DFT results

rutile-type RuO<sub>2</sub>, under +2.25% shear between [100] and [001] | DFT (r2SCAN) | electronic DOS in a window of about ±0.2 eV centered on the Fermi energy 0.509 states/eV per atom | strain energy per atom 2.003 meV/atom | shear stress component 2.737 GPa
TiCo4Cu in F-43m, on the lattice of TiCo4Pt | DFT (r2SCAN) (remark: doubtful) | calculated band gap 0.00 eV
tetragonal CaTiO<sub>3</sub>, uniaxial strain ∥ [001]: -1.5% | hybrid DFT (HSE06) | calculated band gap 3.81 eV; vs experimental value: unstrained CaTiO3 (perovskite, Pnma): band gap 3.5 eV (approximate)
Rb<sub>4</sub>HClBr<sub>2</sub> in P2/m | DD-RSH-CAM | calculated lowest direct bandgap 6.619 eV
C<sub>4</sub>H<sub>12</sub>Br<sub>6</sub>O<sub>4</sub>Ta<sub>2</sub> in P-1 | rVV10 | formation energy from the elements -0.87 eV atom⁻¹
CuAgAl<sub>2</sub>S<sub>3</sub>Te in Cm | DFT (r2SCAN) | atomic volume 21.6 A^3/atom
Mg2Cd3InCu2 in C222, on the lattice of Mg2Cd3AgCu2 | hybrid DFT (HSE06) (remark: doubtful) | electronic DOS in a window of about ±0.2 eV centered on the Fermi energy 0.270 states/eV per atom
Pb<sub>4</sub>SnSe<sub>2</sub>Te<sub>3</sub> in R3m, at p = 2 GPa | MACE-MPA-0 (machine-learned potential) | atomic volume 31.3 A^3/atom
Fe<sub>3</sub>Pd<sub>3</sub>Mn<sub>2</sub> intermetallic in Pmmm, (001) in-plane biaxial strain of +0.8% | DFT (r2SCAN) (remark: not the ground state) | electronic DOS in a window of about ±0.2 eV centered on the Fermi energy 0.572 states/eV per atom | degree of spin polarisation around E<sub>F</sub> -56.06 % | maximum site-projected spin moment 3.977 μ_B | strain energy per atom 1.090 meV/atom | half-trace of the in-plane stress tensor (compression negative) 1.598 GPa
p-chloranil (C<sub>6</sub>Cl<sub>4</sub>O<sub>2</sub>), (001) in-plane biaxial strain of -1.5% | r2SCAN+rVV10 (remark: doubtful) | electron band mass 3.35 mₑ
MgCd<sub>3</sub>S<sub>2</sub>Se<sub>2</sub> in R3m | DFT (r2SCAN) | directional harmonic mean hole mass ⟨1/m<sub>h</sub>*⟩⁻¹ 0.564 mₑ
ScIrFeB<sub>2</sub> (scandium iridium iron boride) in I-4m2 | DFT (r2SCAN) | isotropic aggregate V<sub>S</sub> 3.558 km/s | Debye temperature Θ<sub>D</sub> from the average sound velocity 523.5 K
Ti<sub>4</sub>FeAl<sub>2</sub>O (titanium iron aluminum oxide) in P-3m1 | DFT (PBEsol) | atomic volume 13.7 A^3/atom
BePb<sub>4</sub>S<sub>5</sub> (beryllium lead sulfide) in R-3m | DFT (PBEsol) | electronic DOS in a window of about ±0.2 eV centered on the Fermi energy 0.043 states/eV per atom
MoGe<sub>2</sub> (molybdenum germanide) in P6<sub>2</sub>22, (0001) in-plane biaxial strain of -1.5% | r2SCAN0 | atomic volume 14.3 A^3/atom; vs experimental value: unstrained MoGe2 (Pnma): volume 15.65 Å³/atom (diffraction)
tetragonal PbO | hybrid DFT (HSE06) | calculated band gap 1.91 eV; vs experimental value: band gap 1.96 eV (α, direct)
Co<sub>4</sub>Ni<sub>3</sub>Ru intermetallic in P2/m | DFT (PBEsol) | electronic DOS in a window of about ±0.2 eV centered on the Fermi energy 1.294 states/eV per atom | degree of spin polarisation around E<sub>F</sub> -42.43 % | maximum site-projected spin moment 1.697 μ_B
Cs4CrTe4 in I-42m | DFT-LDA | net magnetic moment μ 0.22 μB per atom
Sn<sub>3</sub>Si<sub>2</sub> (tin silicide) in R-3m, at p = 1 GPa | DFT (r2SCAN) | calculated band gap 0.00 eV
Heusler TiCo<sub>2</sub>Ge | r2SCAN+rVV10 | calculated band gap 0.00 eV
C<sub>6</sub>H<sub>10</sub>Cl<sub>4</sub>N<sub>4</sub>Sn in P-1 | rVV10 | atomic volume 13.4 A^3/atom
Hf3Ta2N5 in C2/m, +3.6% biaxial strain in the (001) plane | PET-MAD-S 1.6 (machine-learned potential) | strain energy per atom 38.80 meV/atom | half-trace of the in-plane stress tensor (compression negative) 15.18 GPa
BaRa<sub>2</sub>Ga<sub>3</sub>Si<sub>3</sub>H<sub>3</sub> in R3 | DFT (r2SCAN) | bulk elastic modulus 51 GPa
Ni<sub>2</sub>BiCuIn<sub>8</sub> intermetallic in P422 | DFT (r2SCAN) | crystallographic density D<sub>x</sub> 8.396 g/cm3 | average nearest-neighbor distance 2.697 Å | a-axis lattice constant 6.817 Å | length of lattice vector c 5.568 Å | average distance from the Bi site to its 10 nearest neighbors 3.126 Å